{"compound": "Au2Ag2TeSe", "space_group": "Amm2, No. 38", "method": "DFT-PBE", "E_f [eV atom⁻¹]": 0.00}
{"compound": "CdZnS2", "space_group": "P3m1", "method": "DFT-PBE", "direction-averaged hole mass m_h (harmonic mean) [m_0]": 0.492}
{"compound": "ZrSiC2", "space_group": "P3m1, No. 156", "method": "PET-OMat-S (machine-learned potential)", "modulus of rigidity (Hill average) [GPa]": 45.67, "polycrystalline Young's modulus (Hill) [GPa]": 124.7, "elastic stiffness constant C11 [GPa]": 259.2, "elastic stiffness constant C12 [GPa]": 94.68, "elastic stiffness constant C13 [GPa]": 85.72, "elastic stiffness constant C33 [GPa]": 337.2}
{"compound": "MoW3S12", "space_group": "P4/mmm, No. 123", "method": "DFT-PBEsol", "crystal density [g/cc]": 4.300, "nearest-neighbor distance averaged over all atoms [Å]": 2.315, "unit-cell parameter a [Å]": 9.267, "unit cell dimension c [Å]": 4.642, "average nearest-neighbor distance at the 2-coordinate S site [Å]": 2.318}
{"compound": "zirconium diselenide (ZrSe2)", "space_group": "P63/mmc, No. 194", "method": "r²SCAN+D3(BJ)", "crystal density [g/cc]": 5.388, "nearest-neighbor distance averaged over all atoms [Å]": 2.709, "unit-cell parameter a [Å]": 3.692, "unit cell dimension c [Å]": 13.01, "minimum pair distance r_min around Zr sites [Å]": 2.709, "experimental value": "ZrSe2 (P-3m1): density = 5.47 g/cm³"}
{"compound": "Ga2Cr3W3", "space_group": "Pmm2, No. 25", "method": "DFT-PBE", "crystal density [g/cc]": 12.48, "nearest-neighbor distance averaged over all atoms [Å]": 2.465, "unit-cell parameter a [Å]": 4.751, "unit-cell parameter b [Å]": 4.944, "unit cell dimension c [Å]": 4.799, "average nearest-neighbor distance at the 14-coordinate W site [Å]": 2.806}
{"compound": "Cd2STe", "space_group": "P3m1, No. 156", "method": "DFT-r2SCAN", "lowest optical-branch frequency at the BZ center (negative for an imaginary mode) [1/cm]": 33.06}
{"compound": "K2RuCl3Br3", "space_group": "R3m", "system": "+2% biaxial strain in the (0001) plane", "method": "PET-OMat-S (machine-learned potential)", "E(ε) − E(0) [meV per atom]": 1.482, "mean in-plane stress σ_∥ (positive = tensile) [GPa]": 0.368}
{"compound": "LuSc2F9", "space_group": "Cmmm", "method": "PET-MAD-S 1.6 (machine-learned potential)", "modulus of rigidity (Hill average) [GPa]": 37.67, "polycrystalline Young's modulus (Hill) [GPa]": 99.00, "Hill-averaged Poisson ratio": 0.314, "longitudinal wave velocity of the polycrystalline aggregate [km s⁻¹]": 6.313, "isotropic aggregate V_S [km s⁻¹]": 3.288, "θ_D from elastic constants [K]": 423.4}
{"compound": "TiVO4", "space_group": "P-421m", "method": "PET-OMat-S (machine-learned potential)", "mean atomic volume [Å3/atom]": 10.5}
{"compound": "CaNa2ZrS4", "space_group": "Pc", "method": "SevenNet-l3i5 (machine-learned potential)", "E_f [eV atom⁻¹]": -1.54}
{"compound": "Al2BiLaO6", "space_group": "I-42m, No. 121", "method": "DFT-PBE", "calculated minimum direct band gap [eV]": 2.558}
{"compound": "SnSi7C8", "space_group": "R3m, No. 160", "method": "DFT-PBE", "E_f [eV atom⁻¹]": -0.06}
{"compound": "CaAl2Si2", "space_group": "P-3m1", "system": "+2% biaxial strain in the (0001) plane", "method": "DFT-PBEsol", "lowest optical-branch frequency at the BZ center (negative for an imaginary mode) [1/cm]": 113.4}
{"compound": "Hf2Li6O7", "space_group": "C2/c, No. 15", "system": "-1.2% strain applied along the [100] axis", "method": "SevenNet-0+D3(BJ) (machine-learned potential)", "E(ε) − E(0) [meV per atom]": 0.843, "stress along the uniaxial loading direction (positive for tension) [GPa]": -2.216}
{"compound": "GeWO5", "space_group": "I4mm, No. 107", "method": "DFT-PBE", "mean atomic volume [Å3/atom]": 16.6}
{"compound": "MoCrN2", "space_group": "R-3m, No. 166", "system": "at the lattice parameters of TiMoN2", "method": "DFT-PBE", "electronic density of states near the Fermi level (within about 0.2 eV) [states/eV per atom]": 0.595, "⟨v_F⟩ [10⁵ m/s]": 3.744, "spin polarization around the Fermi energy [%]": 37.65, "maximum local spin moment [Bohr magnetons]": 2.343}
{"compound": "Mo3WS8", "space_group": "P-6m2, No. 187", "system": "+1.5% strain applied along the [11-20] axis", "method": "PBE+D3(BJ)", "mean strain normal to the load axis [%]": -0.273}
{"compound": "brookite TiO2", "space_group": "Pbca", "method": "DFT-PBEsol", "unit-cell parameter a [Å]": 5.118, "unit-cell parameter b [Å]": 9.169, "unit cell dimension c [Å]": 5.440, "crystal density [g/cc]": 4.156, "nearest-neighbor distance averaged over all atoms [Å]": 1.875, "experimental value": "a = 5.145, b = 9.184, c = 5.447 Å (diffraction, on the paper's own axes), density = 4130 kg/m³ (brookite)"}
{"compound": "Co4GeBi", "space_group": "P-6m2, No. 187", "method": "DFT (LDA)", "calculated E_gap [eV]": 0.00}
{"compound": "Al3IrPt4", "space_group": "P3m1, No. 156", "method": "DFT-PBEsol", "E_f [eV atom⁻¹]": -0.62}
{"compound": "Cs3Sb", "space_group": "Fm-3m", "system": "at 2 GPa", "method": "MACE-MPA-0+D3(BJ) (machine-learned potential)", "mean atomic volume [Å3/atom]": 40.3}
{"compound": "Mg3H4O5", "space_group": "P-3m1, No. 164", "system": "+2% strain applied along the [1-100] axis", "method": "r²SCAN+rVV10", "direction-averaged hole mass m_h (harmonic mean) [m_0]": 1.323}
{"compound": "Ni3PdSiGe3", "space_group": "Pm, No. 6", "system": "+3.6% strain applied along the [100] axis", "method": "SCAN", "electronic density of states near the Fermi level (within about 0.2 eV) [states/eV per atom]": 0.304}